Simulation summary

CuVCl<sub>2</sub>F [C2/m], at 4.5 GPa by hybrid DFT (HSE06) → largest single-site spin moment (m<sub>max</sub>) 2.621 μB
V<sub>3</sub>MnLi<sub>2</sub>O<sub>8</sub> [R3m], at 4 GPa by mBJ → largest single-site spin moment (m<sub>max</sub>) 4.194 μB
PdNiAg2 [Pmmm], -0.8% biaxial strain in the (010) plane by DFT (PBEsol) → largest single-site spin moment (m<sub>max</sub>) 0.406 μB, strain energy per atom 0.896 meV atom⁻¹, average in-plane stress (σ<sub>xx</sub> + σ<sub>yy</sub>)/2 (tensile > 0) -1.177 GPa
FeScO<sub>3</sub> [R-3], on the lattice of GaFeO3 by DFT (PBEsol) → largest single-site spin moment (m<sub>max</sub>) 3.904 μB; vs observed: unstrained FeScO3 (R3c): ordered moment = 3.71 μB (for Fe, roughly, at 5 K)
TiBrCl [P4/nmm] by hybrid DFT (HSE06) → largest single-site spin moment (m<sub>max</sub>) 1.744 μB
FeMnP<sub>2</sub>Te<sub>6</sub>, two-dimensional crystal by hybrid DFT (HSE06) → largest single-site spin moment (m<sub>max</sub>) 4.348 μB
Ca5Mg4Co2 [Pbam] by DFT (PBE) → largest single-site spin moment (m<sub>max</sub>) 1.000 μB
α-MnTe [P6<sub>3</sub>/mmc], +2.4% biaxial strain in the (0001) plane, other dimensions held by hybrid DFT (HSE06) → largest single-site spin moment (m<sub>max</sub>) 4.431 μB; vs observed: unstrained MnTe (P63/mmc): ordered moment = 4.62 μB (single crystal, for Mn, 2 K, single-crystal neutron diffraction)
NiMnCs<sub>2</sub>I<sub>6</sub> [P-3m1] by DFT (PBE) → largest single-site spin moment (m<sub>max</sub>) 4.303 μB
NiGa2S4 [C2/m], +1% uniaxial strain along [010] by rev-vdW-DF2 → largest single-site spin moment (m<sub>max</sub>) 1.069 μB, strain energy per atom 0.547 meV atom⁻¹, uniaxial stress (tension positive) 1.010 GPa
NiAs<sub>2</sub>O<sub>6</sub> [P-31m] by hybrid DFT (HSE06) → largest single-site spin moment (m<sub>max</sub>) 1.769 μB; vs observed: ordered moment = 2.11 μB (for Ni)
Cr<sub>2</sub>YRbO<sub>6</sub> [P4/mmm], spins alternating (110) planes by DFT (PBE) → largest single-site spin moment (m<sub>max</sub>) 1.497 μB, energy referenced to the state obtained from a ferromagnetic (FM) initial guess -70.46 meV per Cr atom
CrTaN<sub>2</sub> [P4/mmm], +4.5% biaxial strain in the (001) plane by hybrid DFT (HSE06) → largest single-site spin moment (m<sub>max</sub>) 3.256 μB
GeFe<sub>2</sub>O<sub>4</sub> [Fd-3m], spins alternating (001) planes by r2SCAN+rVV10 → largest single-site spin moment (m<sub>max</sub>) 3.607 μB; vs observed: GeFe2O4 (Fd-3m): ordered moment = 4.05 μB (for Fe, 1.8 K, neutron powder diffraction)
Fe<sub>2</sub>MgO<sub>4</sub> [I4<sub>1</sub>/amd], -2.4% uniaxial strain along [100] by PBEsol+U → largest single-site spin moment (m<sub>max</sub>) 4.370 μB; vs observed: Fe2MgO4 (spinel, Fd-3m): ordered moment = 3.89 μB (for Fe, Fe3+ on tetrahedral A site, 14 mol% Mg on A sites, neutron diffraction)
Sc2CrPdSi3 [Pnma] by DFT (PBE) → largest single-site spin moment (m<sub>max</sub>) 2.820 μB
ScCuCr2S4 [P4/mmm], at 2.5 GPa by DFT-LDA → largest single-site spin moment (m<sub>max</sub>) 0.001 μB
Re3FeAs10 [P-1] by DFT (PBE) → largest single-site spin moment (m<sub>max</sub>) 0.950 μB
Mn<sub>7</sub>Sr<sub>2</sub>F<sub>18</sub> [P-1] by PBE+U → largest single-site spin moment (m<sub>max</sub>) 4.670 μB
Bi<sub>2</sub>MnSe<sub>4</sub>, two-dimensional crystal by RPBE → largest single-site spin moment (m<sub>max</sub>) 4.232 μB
MnZr<sub>2</sub>Au<sub>2</sub>F<sub>14</sub> [C2/m] by PBE+U → largest single-site spin moment (m<sub>max</sub>) 4.680 μB
VAg<sub>5</sub>F<sub>8</sub> [C2] by DFT (r2SCAN) → largest single-site spin moment (m<sub>max</sub>) 1.860 μB
NiLi<sub>3</sub>B<sub>3</sub>O<sub>7</sub> [P-1] by PBE+U → largest single-site spin moment (m<sub>max</sub>) 1.790 μB
Al<sub>2</sub>CoO<sub>4</sub> [Fd-3m], +3.6% biaxial strain in the (001) plane, other dimensions held by PBE+U → largest single-site spin moment (m<sub>max</sub>) 2.740 μB; vs observed: unstrained Al2CoO4 (spinel, Fd-3m): ordered moment = 2.4 μB (powder, for Co, 1.6 K, zero-field 59Co NMR with measured hyperfine coupling)